DFT results

Crystal	Symmetry	System	Theory	Theoretical band gap [eV]	observed
Li3Sb (11-20)	#194	film 9.1 angstroms in thickness	HSE06@PBE	1.22	Li3Sb (hexagonal, P63/mmc): band gap 1.0 eV (n-type photocathode)
beta-HgS (110)	#216	film 12.5 angstroms in thickness	HSE03	1.06	HgS (F-43m): optical gap 0.54 eV (film, absorption edge from transmission and reflection)
InBNSb	#156	-	DFT (r2SCAN)	0.00	-
hexagonal MnNiGe (11-20)	#194	film 4.1 angstroms in thickness	DFT-PBE	0.00	-